Computed values

| Compound | Space group | Case | Method | Remark | Result | experimental value |
|---|---|---|---|---|---|---|
| cubic Hf3MgN4 | Pm-3m, no. 221 | - | GGA-PBEsol | - | density of states within about 0.2 eV of the Fermi level 0.158 states/eV per atom; shear modulus (Hill average) 186.7 GPa; Young's modulus (Hill average) 451.4 GPa; elastic constant C11 548.8 GPa; elastic constant C12 113.6 GPa; elastic constant C44 168.5 GPa | - |
| trigonal MgMn3Se2Te2 | P3m1, no. 156 | - | PBEsol+SOC | - | largest spin moment on one atom 4.384 μB; largest orbital moment on one atom, in size 0.025 μB | - |
| tetragonal Ba2CuGe3Pt4 | P-4m2, no. 115 | - | MS2 | doubtful: it includes the strain energy of another functional's geometry | formation energy -0.63 eV per atom | - |
| Cs4RbCuSb2 | R-3m | +1% uniaxial strain along [1-100] | GGA-PBEsol | - | electron effective mass 0.20 electron masses | - |
| tetragonal AuBi2CuO2S2 | P-4m2, no. 115 | same cell size and shape as AgCuBi2O2S2 | G0W0+BSE | - | median energy of the optical transitions 4.018 eV | - |
| tetragonal bilayer strontium ruthenate | I4/mmm, no. 139 | - | GGA-PBEsol | - | magnetic moment 0.29 μB per atom | - |
| trigonal Mo2Se4Te2V | P3m1, no. 156 | - | HSE06+D3(BJ) | - | largest spin moment on one atom 1.319 μB | - |
| AlB2-type chromium diboride | - | - | GGA-PBEsol | - | density of states within about 0.2 eV of the Fermi level 0.863 states/eV per atom; mean Fermi velocity 2.755 10⁵ m/s; spin polarisation near the Fermi level 53.20 %; shear modulus (Hill average) 147.5 GPa; Young's modulus (Hill average) 374.6 GPa; elastic constant C11 594.4 GPa | shear modulus 175 GPa (single crystal, 300 K, rectangular parallelepiped resonance), Young's modulus 540 GPa, C11 583.7 GPa (single crystal, 300 K, rectangular parallelepiped resonance) |
| tetragonal PdSb3Sc2 | P-4m2, no. 115 | (001) in-plane biaxial strain of -1.5% | GGA-PBEsol | - | density of states within about 0.2 eV of the Fermi level 0.609 states/eV per atom; energy relative to the unstrained cell 4.593 meV/atom; mean in-plane stress, positive in tension -2.362 GPa | - |
| tetragonal Al3Cu4 | I4/mmm, no. 139 | +1% uniaxial deformation along [001] | r²SCAN | - | volume 12.8 Å³ per atom | - |
| rhombohedral silver indium sulfide | R-3m, no. 166 | - | HSE | - | volume 20.1 Å³ per atom | volume 19.76 Å³/atom (diffraction) |
| cubic Co2MnPb | Fm-3m, no. 225 | - | GGA-PBEsol | - | formation energy 0.24 eV per atom | - |
| MgHg3S4 | R3m | - | r²SCAN | - | formation energy -0.55 eV per atom | - |
| Sr2SnI6 | R-3m | - | PET-OMAD-S+D3(BJ) (machine-learned potential) | - | volume 39.2 Å³ per atom | - |
| RuCo2NiIrAl5 | Amm2 | - | MACE-MPA-0 (machine-learned potential) | - | lowest optical phonon at the zone centre (negative if imaginary) 78.20 cm⁻¹ | - |
| tetragonal GeORb | I4/mmm, no. 139 | - | GGA-PBEsol | - | reflectance at 589 nm 71.04 %; refractive index at 589 nm 0.151; extinction coefficient at 589 nm 0.872; refractive index at 193 nm 0.839; extinction coefficient at 193 nm 0.956 | - |